AgSbS2 in R3m
functional: DFT-PBE
ρ$_{calc}$: 5.063 g/cm3
nearest-neighbor distance averaged over all atoms: 2.582 angstrom
a-axis lattice constant: 3.949 angstrom
c lattice constant: 21.40 angstrom
average of the 6 shortest interatomic distances from the Sb site: 2.799 angstrom
experimental value: AgSbS2 (miargyrite, C2/c): density 5.25 g/cm³ (specific gravity of mineral)

RuPt in P$\bar{6}$m2, at 8 GPa
functional: rev-vdW-DF2
V/N: 14 Å³/atom

NiSi (nickel monosilicide) in Pmmn, at 4 GPa
functional: MACE-MPA-0 (machine-learned potential)
remark: doubtful: it relaxed to a cell whose proportions differ from the given one's by over 8%
lowest optical phonon frequency at Γ (imaginary shown as negative): 161.5 cm^-1

MnFe2Ni9 in P-3m1, +4.5% biaxial strain in the (0001) plane
functional: RPBE
magnetic moment per atom: 1.3 μB/atom

Na$_{4}$HgSb$_{2}$ in R$\bar{3}$m
functional: PET-OMat-S (machine-learned potential)
E$_{form}$: -0.4 eV/atom

In2Al3Sb2As3 in R3m, at 2 GPa
functional: DFT-HSE06
theoretical band-gap energy: 0.4 eV

SnZr$_{5}$N$_{8}$ in R$\bar{3}$m
functional: MACE-MPA-0 (machine-learned potential)
lowest optical phonon frequency at Γ (imaginary shown as negative): 35.08 cm^-1

ZrW4Ti3Si8 in Pm, +1.5% uniaxial strain along [100], other dimensions held
functional: DFT-r2SCAN
theoretical band-gap energy: 0.0 eV

TiSSe in R3m
functional: PBE+D3(BJ)
average DOS within approximately ±0.2 eV of the Fermi level: 0.303 states/eV per atom
average v$_{F}$: 2.038 10⁵ m/s

Y$_{2}$PdO$_{4}$ in I4/mmm
functional: DFT-PBEsol
V/N: 13 Å³/atom

Sc$_{2}$AlGaO$_{6}$ in Cm, +2.4% biaxial strain in the (010) plane, other dimensions held
functional: optB88-vdW
remark: doubtful
hole effective mass (harmonic mean over directions): 4.195 m0

MgAgZnSi in F-43m
functional: optB88-vdW
remark: doubtful: it includes the strain energy of another functional's geometry
E$_{form}$: 0.2 eV/atom

ordered Mg$_{0.5}$Zn$_{0.5}$O in R$\bar{3}$m, -3% uniaxial strain along [0001], other dimensions held
functional: GW (G₀W₀@PBE)
theoretical smallest valence-to-conduction band gap at the same k-point: 5.229 eV
experimental value: Mg0.5Zn0.5O (alloy, P63mc): band gap 4.5 eV (film)

beta-tin(IV) nitride, -3% biaxial strain in the (0001) plane
functional: DFT-r2SCAN
strain perpendicular to the (0001) plane: 1.914 %

Co$_{3}$Ni$_{4}$Cu$_{3}$ in P3m1, -2% biaxial strain in the (0001) plane
functional: DFT-PBEsol
strain perpendicular to the (0001) plane: 1.268 %

HfTiO4 in P21212, +4.5% shear strain between [100] and [010]
functional: MACE-MPA-0 (machine-learned potential)
total energy per atom referenced to zero strain: 7.538 meV atom⁻¹
shear component of the stress tensor: 4.660 GPa